kesterite Cu2ZnGeS4 (space group I-4), temperature: 300; Boltzmann equation in r2SCAN; mean lattice thermal conductivity in r2SCAN at 300 K 8.4 W/(m K); lattice thermal conductivity in its worst direction at 300 K by the Boltzmann equation in r2SCAN 8.39 W/(m K); ratio of the best direction's lattice thermal conductivity to the worst's at 300 K by the Boltzmann equation in r2SCAN 1.01; mean width of the phonons, as a share of their frequency, at 300 K by the Boltzmann equation in r2SCAN 2.86 %; share of the lattice thermal conductivity that is tunnelling between modes at 300 K by the Boltzmann equation in r2SCAN 1.70 %
triclinic Fe₂OsAl₂Si₃ (space group P1̄, triclinic), temperature: 300; Boltzmann equation in r2SCAN; mean lattice thermal conductivity in r2SCAN at 300 K 8.66 W/(m K); lattice thermal conductivity in its worst direction at 300 K by the Boltzmann equation in r2SCAN 8.13 W/(m K); ratio of the best direction's lattice thermal conductivity to the worst's at 300 K by the Boltzmann equation in r2SCAN 1.14; mean width of the phonons, as a share of their frequency, in r2SCAN at 300 K 1.0 %; share of the lattice thermal conductivity that is tunnelling between modes at 300 K by the Boltzmann equation in r2SCAN 3.00 %
Cu2BeSnSe4 (space group I-4), temperature: 300; Boltzmann equation in r2SCAN; mean lattice thermal conductivity in r2SCAN at 300 K 6.4 W/(m K); lattice thermal conductivity in its worst direction at 300 K by the Boltzmann equation in r2SCAN 6.37 W/(m K); ratio of the best direction's lattice thermal conductivity to the worst's at 300 K by the Boltzmann equation in r2SCAN 1.01; mean width of the phonons, as a share of their frequency, at 300 K by the Boltzmann equation in r2SCAN 1.85 %; share of the lattice thermal conductivity that is tunnelling between modes at 300 K by the Boltzmann equation in r2SCAN 1.58 %
tetragonal Cs₄CdIn₂Si₂₀ (space group P4₂/mmc, tetragonal), temperature: 300; Boltzmann equation in r2SCAN; mean lattice thermal conductivity in r2SCAN at 300 K 5.2 W/(m K); lattice thermal conductivity in its worst direction at 300 K by the Boltzmann equation in r2SCAN 5.14 W/(m K); ratio of the best direction's lattice thermal conductivity to the worst's at 300 K by the Boltzmann equation in r2SCAN 1.04; mean width of the phonons, as a share of their frequency, at 300 K by the Boltzmann equation in r2SCAN 0.49 %; share of the lattice thermal conductivity that is tunnelling between modes at 300 K by the Boltzmann equation in r2SCAN 3.27 %
rhombohedral Lu₂O₃ (space group R3̄c, rhombohedral), temperature: 300; Boltzmann equation in r2SCAN; mean lattice thermal conductivity in r2SCAN at 300 K 15.6 W/(m K); lattice thermal conductivity in its worst direction at 300 K by the Boltzmann equation in r2SCAN 15.26 W/(m K); ratio of the best direction's lattice thermal conductivity to the worst's at 300 K by the Boltzmann equation in r2SCAN 1.04; mean width of the phonons, as a share of their frequency, at 300 K by the Boltzmann equation in r2SCAN 1.71 %; share of the lattice thermal conductivity that is tunnelling between modes at 300 K by the Boltzmann equation in r2SCAN 1.76 % [experimental value: Lu2O3 (Ia-3): thermal conductivity = 12.5 W/(m K) (295 K)]
monoclinic Mg₂GaSbN₄ (space group Pc, monoclinic), temperature: 300; Boltzmann equation in r2SCAN; mean lattice thermal conductivity in r2SCAN at 300 K 51.7 W/(m K); lattice thermal conductivity in its worst direction at 300 K by the Boltzmann equation in r2SCAN 48.95 W/(m K); ratio of the best direction's lattice thermal conductivity to the worst's at 300 K by the Boltzmann equation in r2SCAN 1.13; mean width of the phonons, as a share of their frequency, at 300 K by the Boltzmann equation in r2SCAN 0.44 %; share of the lattice thermal conductivity that is tunnelling between modes at 300 K by the Boltzmann equation in r2SCAN 0.26 %
tetragonal LiLaPt₂O₄ (space group P4₂/mmc, tetragonal), temperature: 300; Boltzmann equation in r2SCAN; mean lattice thermal conductivity in r2SCAN at 300 K 9.5 W/(m K); lattice thermal conductivity in its worst direction at 300 K by the Boltzmann equation in r2SCAN 6.17 W/(m K); ratio of the best direction's lattice thermal conductivity to the worst's at 300 K by the Boltzmann equation in r2SCAN 2.60; mean width of the phonons, as a share of their frequency, at 300 K by the Boltzmann equation in r2SCAN 1.84 %; share of the lattice thermal conductivity that is tunnelling between modes at 300 K by the Boltzmann equation in r2SCAN 3.28 %